{"compound": "LaTi2Zn4", "space_group": "I4/mmm", "method": "r²SCAN", "volume [Å³ per atom]": 17.8}
{"compound": "CsHgBrICl", "space_group": "P2_1/m", "method": "HSE06", "theoretical band gap [eV]": 3.18}
{"compound": "Hf2CrN3", "space_group": "Immm", "system": "-1.5% biaxial strain in the (001) plane", "method": "r²SCAN", "density of states within about 0.2 eV of the Fermi level [states/eV per atom]": 0.240, "spin polarisation near the Fermi level [%]": -8.15, "largest spin moment on one atom [μB]": 2.649, "mean in-plane stress, positive in tension [GPa]": -8.023}
{"compound": "RuCo8", "space_group": "I4/mmm", "method": "r²SCAN", "lowest optical phonon at the zone centre (negative if imaginary) [cm⁻¹]": 156.1}
{"compound": "Ca3PdAs4", "space_group": "Immm", "system": "using the Sr3PdAs4 cell parameters", "method": "PET-OMAD-S (machine-learned potential)", "lowest optical phonon at the zone centre (negative if imaginary) [cm⁻¹]": 36.00}
{"compound": "TaVSi2P2", "space_group": "P4mm", "method": "MS2", "density of states within about 0.2 eV of the Fermi level [states/eV per atom]": 0.243}
{"compound": "MgZnSeS", "space_group": "Cc", "method": "LDA", "remark": "doubtful: it includes the strain energy of another functional's geometry", "energy of mixing from MgZnSe2 and MgZnS2 in the I-42d structure [meV/atom]": 3.815}
{"compound": "BaLaZn3In", "space_group": "P3m1", "method": "r²SCAN", "volume [Å³ per atom]": 27.2}
{"compound": "Mg4STe3", "space_group": "Amm2", "method": "LDA", "static dielectric constant": 7.9}
{"compound": "CuGeF6", "space_group": "P-1", "method": "r²SCAN", "volume [Å³ per atom]": 11.7}
{"compound": "MnPd2", "space_group": "Immm", "method": "HSE06", "remark": "not the ground state", "formation energy [eV per atom]": -0.56}
{"compound": "YNi4Si", "space_group": "Cmmm", "system": "using the YNi4Al cell parameters", "method": "r²SCAN+rVV10", "density of states within about 0.2 eV of the Fermi level [states/eV per atom]": 0.626}
{"compound": "FrFeF6", "space_group": "R-3m", "method": "r²SCAN", "formation energy [eV per atom]": -2.38}
{"compound": "Rb3TeF", "space_group": "Pm-3m", "method": "DD-r²SCANH+SOC", "theoretical smallest direct gap [eV]": 3.941}
{"compound": "Y2VSbO8", "space_group": "I-4m2", "method": "r²SCAN", "volume [Å³ per atom]": 14.0}
{"compound": "Ca2Ga2In", "space_group": "Immm", "method": "HSEsol", "volume [Å³ per atom]": 24.5}
{"compound": "LuScGe2O7", "space_group": "C2", "method": "r²SCAN", "volume [Å³ per atom]": 12.9}
{"compound": "K2Au2SeS3", "space_group": "Amm2", "method": "DSH", "theoretical band gap [eV]": 2.34}
{"compound": "germanium disulfide (GeS2)", "space_group": "P4_2/mnm", "method": "BEEF-vdW", "volume [Å³ per atom]": 21.6, "lab value": "GeS2 (I-42d): volume = 22.88 Å³/atom (diffraction)"}
{"compound": "V6MoW3", "space_group": "Amm2", "method": "PET-OMAD-S (machine-learned potential)", "formation energy [eV per atom]": -0.08}
{"compound": "Ti2VSi3", "space_group": "Amm2", "method": "PET-OMat-S (machine-learned potential)", "lowest optical phonon at the zone centre (negative if imaginary) [cm⁻¹]": 148.3}
{"compound": "ZrW2S5Se", "space_group": "Cm", "system": "under biaxial strain of +2.25% in the (001) plane", "method": "rVV10", "remark": "without LO-TO splitting", "highest zone-center phonon [cm⁻¹]": 398}
{"compound": "LuHAt2", "space_group": "P6_3/mmc", "method": "HSE06+D3", "lattice constant a [Å]": 3.989, "lattice constant c [Å]": 16.17, "density [g/cm³]": 8.883, "mean distance to the nearest neighbour [Å]": 2.731, "shortest distance from H to its first shell of neighbours [Å]": 2.303, "longest distance from H to its first shell of neighbours [Å]": 2.303}
{"compound": "KIBr", "space_group": "C2/m", "method": "BLYP", "remark": "doubtful", "volume [Å³ per atom]": 52.1}
{"compound": "Fe5Li", "space_group": "P4/mmm", "method": "r²SCAN", "remark": "without LO-TO splitting", "highest zone-center phonon [cm⁻¹]": 377}
{"compound": "In2Ga2SbAs3", "space_group": "Cm", "method": "HSE06", "theoretical band gap [eV]": 0.37}
{"compound": "W4TiC5", "space_group": "P-6m2", "method": "r²SCAN", "formation energy [eV per atom]": -0.25}
{"compound": "Ca2AgSb", "space_group": "Fm-3m", "method": "LDA", "longitudinal speed of sound in a polycrystal [km/s]": 4.108, "transverse speed of sound in a polycrystal [km/s]": 2.350, "elastic Debye temperature [K]": 268.3}
{"compound": "Hg6SSe2Te3", "space_group": "Pm", "method": "PBEsol", "formation energy [eV per atom]": -0.16}
{"compound": "Ba2HfZrO6", "space_group": "Fm-3m", "system": "under biaxial strain of -1% in the (001) plane", "method": "BEEF-vdW", "volume [Å³ per atom]": 14.8}
{"compound": "pyrite-type tin dioxide", "method": "PBEsol", "volume [Å³ per atom]": 11.1, "lab value": "SnO2 (P42/mnm): volume = 11.92 Å³/atom (diffraction)"}
{"compound": "AcZn2VN4", "space_group": "I-42m", "system": "-2% uniaxial strain along [001]", "method": "r²SCAN+rVV10+SOC", "volume [Å³ per atom]": 13.0}